We ran GGA-PBEsol on cubic CeO₂ and found that its static permittivity is 28.3. Experimentally, it has a static permittivity of 26 (cubic).
We ran GGA-PBEsol on cubic SrF₂ and found that its static permittivity is 7.3. In experiments on it, the static permittivity is 6.5 (fluorite, 298 K).
When alpha-cristobalite-like CO₂ (-2.4% biaxial strain in the (001) plane) is calculated with GGA-PBEsol, the static permittivity is 6.7. In experiments on unstrained CO2 (Pa-3), the static permittivity is 2.12 (polycrystal, 96% dense, time-domain reflectometry).
When NaLi5P2 (P3m1) (+2% biaxial strain in the (0001) plane, other dimensions held) is calculated with GGA-PBEsol, the static permittivity is 13.1.
We ran r²SCAN on thorium brannerite (ThTi₂O₆) and found that its static permittivity is 31.0.
We ran PBE+D3(BJ) on ZnCl2 (R-3m) and found that its static permittivity is 9.3.
When B6P (R-3m) (at 3 GPa) is calculated with GGA-PBE, the static permittivity is 7.8.
We ran GGA-PBEsol on hexagonal LiO (P63/mmc) and found that its static permittivity is 9.0.
We ran r²SCAN on tetragonal PbTiO₃ (-2% biaxial strain in the (001) plane) and found that its static permittivity is 31.3. In the lab, unstrained PbTiO3 (perovskite, P4mm) shows a static permittivity of 200 (approximate value).
We ran GGA-PBE on MgCdZnTe₃ (magnesium cadmium zinc telluride) (#156) (remark: doubtful) and found that its static permittivity is 10.9.
When hexagonal GaN (-1.5% uniaxial strain along [0001]) is calculated with PBE+D3(BJ), the static permittivity is 10.4. In experiments on unstrained GaN (P63mc), the static permittivity is 8.9 (300 K).
We ran GGA-PBEsol on cubic HfO₂ (#225) (remark: doubtful: two programs disagree under PBEsol) and found that its static permittivity is 36.7. When it is measured, the static permittivity is 22 (single crystal, 298 K, stabilized with 15% yttria).
When SrSe (strontium selenide) (#225) (on the lattice of SrTe) is calculated with GGA-PBEsol, the static permittivity is 20.4. In the lab, unstrained SrSe (Fm-3m) shows a static permittivity of 8.5.
When quartz (SiO₂) (#154) (+1% uniaxial strain along [0001]) is calculated with GGA-PBEsol, the static permittivity is 4.6. Measurements on unstrained SiO2 (quartz, P3121) find a static permittivity of 4.34 (single crystal, 290 to 295 K, at 30 MHz).
When ferroelectric LiNbO3 (R3c) (-1.6% uniaxial strain along [0001]) is calculated with GGA-PBEsol, the static permittivity is 40.3. In experiments on unstrained LiNbO3 (R3c), the static permittivity is 28 (single crystal, along polar axis).
When matlockite-type BaFI (-0.75% uniaxial strain along [110]) is calculated with r²SCAN, the static permittivity is 9.1. In the lab, unstrained BaFI (P4/nmm) shows a static permittivity of 8.8.
When cubic BP is calculated with GGA-PBE, the static permittivity is 9.3. Experimentally, it has a static permittivity of 11.
When willemite-II Si₃N₄ (#220) (-1% uniaxial strain along [001]) is calculated with GGA-PBE, the static permittivity is 9.4. In experiments on unstrained Si3N4 (phase not stated), the static permittivity is 7 (microwave).
We ran GGA-PBEsol on rocksalt AgCl and found that its static permittivity is 12.2. As measured, it has a static permittivity of 11.15 (295 K).
We ran GGA-PBEsol on K₂AgI₃ (potassium silver iodide) (#164) and found that its static permittivity is 8.6.
We ran GGA-PBE on Sc₈InGaAl₂N₁₂ (#2) (remark: doubtful) and found that its static permittivity is 49.2.
We ran PBE+D3(BJ) on HfZrS₄ (hafnium zirconium sulfide) (#10) (remark: doubtful) and found that its static permittivity is 34.3.
When Zr3Ge3N8 (Imm2) is calculated with r²SCAN+D3(BJ)-ATM, the static permittivity is 31.4.
When ZnTe (zinc telluride) (#216) (+1.5% biaxial strain in the (001) plane) is calculated with GGA-PBEsol (remark: doubtful), the static permittivity is 11.7. Experimentally, unstrained ZnTe (zincblende, F-43m) has a static permittivity of 10.1 (single crystal).